- MgZnO2 [I41/amd, No. 141]: GGA-PBE theoretical Eg (direct) 2.87 eV; vs measured: MgZnO2 (alloy, P63mc): band gap = 4.5 eV (film)
- BaOsNbO6 [P312, No. 149]: HSE06 theoretical Eg (direct) 2.74 eV
- Cs2NiO3 [C2/m, No. 12]: r²SCAN theoretical Eg (direct) 0.96 eV
- C5H5NBrCl [P21/m, No. 11]: r2SCAN+rVV10 theoretical Eg (direct) 3.22 eV
- Li2Mg(CO3)2 [C2/m, No. 12]: HSE06 theoretical Eg (direct) 7.03 eV
- K2SeBr6 [Fm-3m]: HSE06 theoretical Eg (direct) 2.70 eV
- NaYCl4 [I41/a, No. 88]: r2SCANh theoretical Eg (direct) 5.70 eV, D_calc 2.83 g/cm³, formation energy ΔEcp relative to the most competing phases 54 meV/atom
- Cu2Si2S5 [C2, No. 5]: HSEsol theoretical Eg (direct) 3.43 eV, D_calc 3.45 g/cm³, formation energy ΔEcp relative to the most competing phases 35 meV/atom
- SrAu2SnS4 [I222, No. 23]: HSE06 theoretical Eg (direct) 1.86 eV
- ThTeSe [R-3m, No. 166]: HSE06 theoretical Eg (direct) 2.50 eV
- double perovskite Sr2YBiO6: GGA-PBE theoretical Eg (direct) 2.20 eV
- vacancy-ordered double perovskite Rb2PdBr6 [Fm-3m]: HSEsol theoretical Eg (direct) 1.49 eV, D_calc 4.52 g/cm³, formation energy ΔEcp relative to the most competing phases -40 meV/atom
- CaYbO2 [R-3m, No. 166]: PBE0 theoretical Eg (direct) 2.12 eV, D_calc 7.18 g/cm³
- bismuth sulfide [C2/c, No. 15]: r2SCAN+rVV10 theoretical Eg (direct) 1.63 eV; vs measured: Bi2S3 (Pnma): smallest direct gap = 1.7 eV (electrodeposited film)
- Ba3AsI3 perovskite: HSE06 theoretical Eg (direct) 1.40 eV
- K2Na13Bi5 [Immm, No. 71]: HSE06 theoretical Eg (direct) 0.30 eV